Calculated properties

NiLi2O3 (space group C2/m)
functional: HSE06
theoretical band gap E_g: 2.89 eV

In(HCO2)2(OH) (space group I-42d)
functional: r2SCAN
theoretical band gap E_g: 5.11 eV

SnTiPt2 (space group Fm-3m)
functional: r2SCAN+rVV10
theoretical band gap E_g: 0.00 eV

KSrSb (space group Pnma)
functional: HSE06
theoretical band gap E_g: 2.05 eV

ZnSr2O2Cl2 (space group I4/mmm)
functional: r2SCAN
theoretical band gap E_g: 2.35 eV
expt.: band gap = 3.66 eV (powder, 295 K, diffuse reflectance)

Li2O (space group Fm-3m), start: r²SCAN
functional: GW (G0W0 from r2SCAN)
theoretical band gap E_g: 8.20 eV
expt.: band gap = 8.0 eV

V2SrO6 (space group C2/m)
functional: r2SCAN+rVV10
theoretical band gap E_g: 3.25 eV

Pa3CsAs4 (space group R-3m)
functional: PBE
theoretical band gap E_g: 0.00 eV

Be3BaO4 (space group P-62c)
functional: r2SCAN
theoretical band gap E_g: 4.80 eV

MgK2Te2 (space group Ibam)
functional: HSE06
theoretical band gap E_g: 3.26 eV

TiMgN2 (space group R-3m)
functional: HSE06
theoretical band gap E_g: 1.28 eV

Si3As2I3 (space group P-3)
functional: HSE06+D3
theoretical band gap E_g: 2.30 eV

RbTaB2O6 (space group R-3)
functional: HSE06
theoretical band gap E_g: 4.60 eV

CuGeI3 (space group P3m1)
functional: HSE06
theoretical band gap E_g: 1.49 eV

Ga2ZnO4 (space group R3m)
functional: DD-r2SCANH with spin-orbit coupling
theoretical band gap E_g: 4.99 eV

Cs4Mo3O12H2 (space group P1)
functional: DD-r2SCANH with spin-orbit coupling
theoretical band gap E_g: 7.66 eV